Simulation summary

1. BaSbO3 (R-3): DFT-HSE06 theoretical least direct gap 2.84 eV, density 6.72 g/cm³ [experimental value: BaSbO3 (breathing-distorted cubic perovskite, Fm-3m): smallest direct gap = 2.54 eV (powder, 300 K, diffuse reflectance spectroscopy)]